First-principles data

| crystal | symmetry | case | functional | remark | result | experiment |
|---|---|---|---|---|---|---|
| GeSi3 | P3m1 | - | SevenNet-0 (machine-learned potential) | - | V/N 21.3 A^3/atom | - |
| TiAl | Pmmm | Pmmm order | LDA | doubtful: it includes the strain energy of another functional's geometry | E_f -0.18 eV atom⁻¹ | TiAl (P4/mmm): formation enthalpy = -73 kJ/mol |
| Ge9Si | R3m | +3% biaxial strain in the (10-10) plane, other dimensions held | PBE | - | mean nearest-neighbour distance 2.505 angstrom; minimum first-shell coordination distance d_min of Ge 2.482 angstrom; distance from germanium to the furthest atom in its first coordination sphere 2.562 angstrom | - |
| SnSiO4 | Cmmm | - | GW (G₀W₀@PBE) | - | calculated bandgap 3.78 eV | - |
| lithium hexafluoroniobate | R-3, rhombohedral | lattice parameters set to LiRhF6 values | PBE | - | mean nearest-neighbour distance 1.926 angstrom; mean distance d_avg of the 6 nearest atoms from the Nb site 1.914 angstrom | - |
| ordered Hf0.25Zr0.75O2 | P-4m2, tetragonal | (001) plane strained biaxially by +1.6% | rev-vdW-DF2 | - | strain-induced change in total energy 9.230 meV/atom; mean in-plane stress σ_∥ (positive = tensile) 8.548 GPa | - |
| GaN3Sc2 | I4/mmm, tetragonal | - | PET-MAD-S 1.6 (machine-learned potential) | - | single-crystal elastic constant C44 162.1 GPa | - |
| CNNb2 | P4/mmm, tetragonal | (001) plane strained biaxially by +1% | SCAN | doubtful | strain-induced change in total energy 4.597 meV/atom | - |